crystal  symmetry  system  method  result  observed
C18H12Br4  P-1, #2  pressurized to 8 GPa  BEEF-vdW  calculated smallest direct gap 1.104 eV  -
CuInSi2O6  R3, #146  (0001) plane strained biaxially by -0.5%  DFT-HSE06  calculated smallest direct gap 2.473 eV; energy relative to the unstrained cell 0.853 meV/atom; mean in-plane stress, positive in tension -2.490 GPa  -
Cs6AgAuSe2  P-6m2, #187  -  AM05  calculated smallest direct gap 1.887 eV  -
C7H5Cl2NO2  P-1  on the lattice of C7H5Br2NO2  HSE06+D3(BJ)  calculated smallest direct gap 3.901 eV  -
Hf2Zr2Se7Te  Pm  +1.5% uniaxial strain along [100], other dimensions held  HSE06+D3  calculated smallest direct gap 0.524 eV; energy relative to the unstrained cell 1.929 meV/atom; uniaxial stress, positive in tension 1.598 GPa  -
Ga5AlN6  Pmm2, #25  -  LAK  calculated smallest direct gap 2.870 eV  -
K2GeBr6  I4/m, #87  fixed K2GeCl6 cell  DFT-HSE06  calculated smallest direct gap 1.575 eV  -
C6H8FNS2  P41, #76  -  HSEsol  calculated smallest direct gap 4.800 eV  -
Pb3SnSeTe3  R3m, #160  -  DFT-r2SCAN  calculated smallest direct gap 0.739 eV  -
rhombohedral Sb2Te3  -  sheared by +3.38% between the [1-100] and [0001] axes  r2SCAN+rVV10  calculated smallest direct gap 0.223 eV  -
Rh2O3(II)-type In2O3  -  -  HSE06@PBE  calculated smallest direct gap 2.405 eV  In2O3 (Ia-3): band gap 2.93 eV (single crystal, photoelectron spectroscopy)
CsSbN2  Fd-3m, #227  pressurized to 1 GPa  evGW0@r2SCAN  calculated smallest direct gap 1.883 eV  -
NiZnC6N6  Fm-3m, #225  -  DFT-HSE06  calculated smallest direct gap 5.226 eV  -
BaPd2S4  P21/m  +1.6% biaxial strain in the (001) plane, other dimensions held  PBE0-1/3  calculated smallest direct gap 3.423 eV  -
Sn3Br4I2  P-3m1, #164  (0001) plane strained biaxially by -1%  DFT (LDA)  calculated smallest direct gap 1.795 eV  -
LiTaO3  R-3c  -  DFT-r2SCAN  calculated smallest direct gap 3.837 eV  LiTaO3 (R3c): smallest direct gap 4.9 eV (298 K)